DFT results

Compound  Space group  System  measured  Theory  Remark  Result
LaLuO3  C2/m  -  -  r²SCAN  -  formation energy per atom -3.74 eV per atom
SmSbTe  P4/nmm  -  -  GGA-PBEsol  -  volume 28.3 Å³/atom
WMoS2Se2  Pm  -  WMoS2Se2 (alloy, P63/mmc): optical gap 1.74 eV (nanostructure, UV-Vis absorbance)  GFN1-xTB (tight binding)  -  theoretical bandgap 1.28 eV
MnFe2Ni3  P4/mmm  +0.5% biaxial strain in the (001) plane  -  GGA-PBEsol  -  relative change in the (001) interplanar spacing -0.406 %
Mo2S3Se  P3m1  -  -  SevenNet-0 (machine-learned potential)  doubtful: it includes the strain energy of another functional's geometry  formation energy per atom -0.84 eV per atom
MgAu2SiS4  Pmn21  -  -  PET-OMat-S (machine-learned potential)  -  softest optical mode frequency at q = 0 (negative if unstable) 29.62 cm⁻¹
ZrTiN2  R-3m  -1.5% biaxial strain in the (0001) plane  -  PET-OMAD-S (machine-learned potential)  -  volume 10.4 Å³/atom
Cd2Zn3O5  Imm2  -  -  AM05  -  formation energy per atom -1.26 eV per atom
ScMnCo  Amm2  +1% biaxial strain in the (100) plane  -  GGA-PBE  doubtful  theoretical bandgap 0.00 eV
Sr2TiSnO6  P4mm  +2.25% biaxial strain in the (001) plane, other dimensions held  -  GGA-PBE  -  effective mass of electrons 0.56 m_0
PbSi2N4  Pm  -  -  WC  -  effective mass of electrons 0.38 m_0
Li3InAs2Mo2O14  P-1  -  -  r²SCAN  -  theoretical bandgap 3.28 eV